Calculated properties

Crystal; Space group; Case; Method; Remark; Result; experiment
boron nitride (BN); No. 187; +3% (0001) biaxial strain, out-of-plane dimension fixed; HSE06 hybrid DFT; -; calculated band gap 5.50 eV; unstrained BN (P-6m2): optical gap 6.04 eV (deep-UV cryogenic micro-photoluminescence of the exciton)
RbAgBrI; R3m; -; PBE+D3(BJ); -; formation energy -1.20 eV/atom; -
SnSi2; No. 139; -2.25% (110) biaxial strain, out-of-plane dimension fixed; DFT (PBEsol); -; "mean distance to the nearest neighbour 2.639 Å; shortest distance from Si to its first shell of neighbours 2.484 Å; longest distance from Si to its first shell of neighbours 2.534 Å"; -
Sc3InN4; No. 166; -; optB88-vdW; -; calculated smallest direct gap 1.678 eV; -
TaMo; No. 166; -; MACE-MPA-0 (machine-learned potential); -; formation energy 0.20 eV/atom; -
NbMoS3Se; No. 156; under 4.5 GPa pressure; GFN1-xTB (tight binding); -; volume 16.2 Å³/atom; -
NaYAsBr; No. 123; biaxially strained by -1% in the (001) plane; DFT (PBEsol); -; "energy relative to the unstrained cell 2.608 meV/atom; mean in-plane stress, positive in tension -1.659 GPa"; -
ZrNi3; No. 221; -; SevenNet-l3i5 (machine-learned potential); -; "longitudinal speed of sound in a polycrystal 5.709 km/s; transverse speed of sound in a polycrystal 2.683 km/s; elastic Debye temperature 380.9 K"; -
aluminium tantalate (AlTaO4); No. 65; -; r2SCAN meta-GGA; -; calculated smallest direct gap 2.329 eV; -
Ge5C7; No. 8; -2.25% (010) biaxial strain, out-of-plane dimension fixed; r2SCAN meta-GGA; -; "mean distance to the nearest neighbour 1.738 Å; shortest distance from C to its first shell of neighbours 1.336 Å; longest distance from C to its first shell of neighbours 2.195 Å"; -
Sn7Si5; No. 156; biaxially strained by -3% in the (0001) plane; DFT (PBE); -; "lattice constant a 4.218 Å; lattice constant c 21.94 Å; density 4.772 g/cm³; mean distance to the nearest neighbour 2.584 Å; shortest distance from Si to its first shell of neighbours 2.367 Å; longest distance from Si to its first shell of neighbours 2.631 Å"; -
CdZnW2O8; No. 3; -; DFT (PBE); doubtful; mean electron effective mass 1.69 m_e; -
BiAsN2F2; No. 15; -; PBE+D3(BJ); -; volume 15.4 Å³/atom; -
Sb2STe2; -; two-dimensional structure, +0.75% in-plane biaxial strain; DFT (PBEsol); without LO-TO splitting; highest zone-center phonon frequency 224 cm-1; -
AgTe3; No. 229; -; SCAN; doubtful: it includes the strain energy of another functional's geometry; formation energy -0.04 eV/atom; -
Cd2Sn2S3Te; Pmmm; at 1 GPa; WC; -; volume 23.4 Å³/atom; -
AlB5N6; No. 38; -; DFT-LDA; -; volume 9.6 Å³/atom; -
WMoSe3Te; P3m1; -2.25% uniaxial strain along [1-100], other dimensions held; PBE+D3(BJ); -; "mean distance to the nearest neighbour 2.551 Å; shortest distance from W to its first shell of neighbours 2.522 Å; longest distance from W to its first shell of neighbours 2.711 Å"; -
VMoN2; No. 187; -; DFT (PBE); -; volume 9.4 Å³/atom; -
Al4P2AsSb; Pmm2; -; PBE+D3(BJ); -; volume 22.9 Å³/atom; -
CuTiO2; No. 160; -; LAK; doubtful: it includes the strain energy of another functional's geometry; formation energy -1.96 eV/atom; -
InGa2As2Sb; No. 156; -; PBE+D3(BJ); without LO-TO splitting; highest zone-center phonon frequency 247 cm-1; -
Pb2HfTiO6; P4/mmm; -; DFT (PBE); -; volume 13.4 Å³/atom; -
Pb2SiC; Pmm2; -; rev-vdW-DF2; -; "density of states within about 0.2 eV of the Fermi level 0.347 states/eV per atom; mean Fermi velocity 8.412 10⁵ m/s"; -